Computed values

We ran CHGNet 0.3.0 (machine-learned potential) on CsScMo2O8 [P-3m1] (+0.5% uniaxial strain along [1-100]) and found that its volume is 21.3 Å³ per atom. As measured, unstrained Mg2Pb (Fm-3m) has a volume of 26.62 Å³/atom (diffraction). When Mg2Pb (dimagnesium plumbide) [#225] (-2% uniaxial strain along [110]) is calculated with PBE, the volume is 27.6 Å³ per atom. We ran PBEsol on W9Zr [#187] and found that its volume is 16.5 Å³ per atom. We ran LDA on In2Ga2AlAs5 [#44] and found that its volume is 24.3 Å³ per atom. We ran PBE on PtPd5Si3 [#38] (+2.25% uniaxial strain along [001]) and found that its a is 3.546 Å, its b-axis length is 11.10 Å, its c is 6.674 Å, its volumetric mass density is 10.26 g cm⁻³, its ⟨d_NN⟩ is 2.476 Å and its shortest Pt–X distance (X in the first shell) is 2.409 Å. When Nb4TaC2N3 [#187] is calculated with PET-OMat-S (machine-learned potential) (remark: without LO-TO splitting), the highest optical phonon frequency at Γ is 667 cm^-1. We ran PBEsol on MgCd2ZnSe4 [R3m] and found that its CBM effective mass is 0.09 m_e. When CdZnSe2 [#156] is calculated with PET-MAD-S 1.6 (machine-learned potential), the E_f is -0.79 eV atom⁻¹. When Hf4Ti2CN5 [#164] is calculated with PET-OMAD-S (machine-learned potential), the E_f is -1.67 eV atom⁻¹. When Au3Ag4In5 [#8] (-2.25% biaxial strain in the (010) plane) is calculated with optB88-vdW, the density of states within about 0.4 eV of the Fermi energy is 0.310 states/eV per atom and the average in-plane stress (tensile positive) is -2.709 GPa. We ran LDA on KCuAs [P63/mmc] (remark: doubtful) and found that its density of states within about 0.2 eV of the Fermi energy is 0.722 states/eV per atom. We ran PBE on WTiV2O8 [#12] (+3% uniaxial strain along [100]) and found that its net magnetic moment μ is 0.31 μB per atom. As measured, unstrained CsCrCl3 (phase not stated) has an ordered moment of 3.2 μB (for Cr, neutron diffraction). We ran PBEsol on CsCrCl3 [P63/mmc] (on the lattice of CsCuCl3) and found that its density of states within about 0.2 eV of the Fermi energy is 0.504 states/eV per atom, its electron spin polarization in an energy window around E_F is 94.91 % and its largest local magnetic moment (spin contribution) is 3.372 μ_B. When HfTi7N4 [#44] (+2.25% shear strain between [010] and [001]) is calculated with PET-OMAD-S (machine-learned potential), the strain energy is -3.923 meV/atom and the τ is 0.510 GPa. We ran PBE on ReMn5Pt2 [#123] and found that its a is 3.775 Å, its c is 7.358 Å, its volumetric mass density is 13.48 g cm⁻³, its ⟨d_NN⟩ is 2.629 Å, its shortest Pt–X distance (X in the first shell) is 2.623 Å and its maximum first-shell Pt–neighbour separation r_max is 2.670 Å. When CaLa2TiO6 [P21/c] is calculated with PBEsol, the volume is 13.3 Å³ per atom.